Calculated properties

We ran r2SCAN on LiNa$_{5}$Si$_{2}$O$_{7}$ in P$\bar{1}$, no. 2 and found that its net spin moment is 0.00 Bohr magnetons per atom. When Ru$_{2}$CaBa$_{3}$O$_{9}$ in P$\bar{3}$m1, no. 164 is calculated with r2SCAN linear response, Monte Carlo, the T_N (linear response) is 220 K. When SiCO4 in I-4 is calculated with HSE06, the theoretical minimum direct band gap is 9.53 eV. We ran r2SCAN on MgSO4·H2O in C2/c and found that its net spin moment is 0.00 Bohr magnetons per atom. We ran r2SCAN on Fe$_{2}$La$_{7}$Sr$_{2}$N$_{9}$ in I4/mmm, no. 139 and found that its volume per atom is 18.4 A^3/atom. When GaSeBr in P3m1 is calculated with r2SCAN, the clamped-ion permittivity ε$_{∞}$ computed with the r2SCAN functional is 4.95. We ran r2SCAN on MoOsLiO$_{6}$ in P321, no. 150 and found that its mass density is 7.06 g/cc, its energy relative to competing phases is 51 meV/atom and its cohesive energy (E$_{coh}$) is 5.33 eV/atom. When RbCuO in I4/mmm is calculated with r2SCAN, the volume per atom is 21.8 A^3/atom. Measurements on it find a volume of 22.04 Å³/atom (diffraction). When Zn$_{4}$CsP$_{3}$ in P4/mmm, no. 123 (start: r²SCAN) is calculated with GW (G0W0 from r2SCAN), the theoretical bandgap energy is 0.97 eV. We ran PBE on Eu2MgSiO6 in Fm-3m and found that its largest site-resolved magnetic moment is 6.25 Bohr magnetons, its μ$_{0M}$ is 1.30 T, its modulus of the electron spin polarization P(E$_{F}$) is 100 % and its ferromagnetic stabilization energy relative to the lowest competing magnetic order is 18 meV per magnetic atom. When BeLiN in Pnma, no. 62 is calculated with HSE06, the theoretical minimum direct band gap is 2.98 eV. When antimony(V) oxide in C2/c, no. 15 is calculated with r2SCAN, the formation enthalpy is -1.30 eV/atom. Experiment gives Sb2O5 (cubic) a formation enthalpy of -234.4 kcal/mol (298 K). We ran r2SCAN on AlPtIrMn$_{2}$ in Cmmm, no. 65 and found that its net spin moment is 0.00 Bohr magnetons per atom. We ran r2SCAN on BiMnLi in P4/nmm, no. 129 and found that its volume per atom is 22.3 A^3/atom. When GaZnBS$_{4}$ in I$\bar{4}$, no. 82 is calculated with r2SCANh, the volume per atom is 17.9 A^3/atom. We ran r2SCAN on zirconium tungstate in P$\bar{3}$m1, no. 164 and found that its mass density is 5.29 g/cc, its energy relative to competing phases is 52 meV/atom and its cohesive energy (E$_{coh}$) is 6.68 eV/atom. Measurements on ZrW2O8 (cubic, ordered, P213) find a density of 5.0345 g/cm³ (0.3 K). We ran HSE06 on rock-salt KBr in Fm-3m and found that its theoretical bandgap energy is 5.68 eV. As measured, it has a band gap of 7.5 eV (rock-salt, approximate). We ran r2SCAN+U on nickel stannate in R$\bar{3}$, no. 148 and found that its largest site-resolved magnetic moment is 1.71 Bohr magnetons, its μ$_{0M}$ is 0.00 T and its ferromagnetic stabilization energy relative to the lowest competing magnetic order is -2 meV per magnetic atom. We ran r2SCAN on MnW2O7 in R-3 and found that its theoretical minimum direct band gap is 2.28 eV. When thiodithiazyl dichloride in P2$_{1}$, no. 4 is calculated with r2SCAN+D4, the formation enthalpy is 0.17 eV/atom. When BeAu$_{7}$ in C2/m, no. 12 is calculated with r2SCAN, the volume per atom is 16.6 A^3/atom. When HgZr$_{2}$C in P6$_{3}$/mmc, no. 194 is calculated with r2SCAN, the formation enthalpy is -0.71 eV/atom. We ran HSE06 on Bi$_{2}$SrBaCs$_{2}$ in P2$_{1}$/m, no. 11 and found that its theoretical minimum direct band gap is 1.46 eV. When V$_{2}$O$_{2}$BrCl in R3, no. 146 is calculated with PBE, the volume per atom is 19.2 A^3/atom. When rock-salt gallium(III) nitride in Fm$\bar{3}$m, no. 225 is calculated with r2SCANh, the theoretical bandgap energy is 1.95 eV. In the lab, GaN (phase not stated) shows a band gap of 3.4 eV (direct, approximate). We ran r2SCAN on TiNdLiO$_{4}$ in P4/nmm, no. 129 and found that its volume per atom is 12.0 A^3/atom. We ran PBEsol on MgV2O5 in Cmcm and found that its frontier d-band width is 1.06 eV, its largest hopping integral in the frontier d bands is 0.100 eV, its dimensionality of the strong-hopping network is 2 and its energy spread of the frontier d-orbital levels is 0.00 eV. We ran r2SCAN+U on MoTl$_{2}$F$_{6}$ in I4/mmm, no. 139 (remark: the magnetic order is undecided) and found that its largest site-resolved magnetic moment is 1.09 Bohr magnetons, its μ$_{0M}$ is 0.14 T and its ferromagnetic stabilization energy relative to the lowest competing magnetic order is -0.3 meV per magnetic atom. When cubic nickel diselenide is calculated with PBE, the volume per atom is 17.4 A^3/atom. In the lab, it shows a volume of 17.65 Å³/atom (diffraction). When CrMn$_{2}$Rb$_{2}$S$_{4}$ in Ima2, no. 46 is calculated with r2SCAN, the volume per atom is 24.3 A^3/atom. When BiLa$_{3}$Se$_{3}$ in P4/nmm, no. 129 is calculated with r2SCAN+rVV10, the volume per atom is 28.9 A^3/atom. When tetragonal Pt2SrGeSi in I4mm, #107 is calculated with r2SCAN, the volume per atom is 19.3 A^3/atom.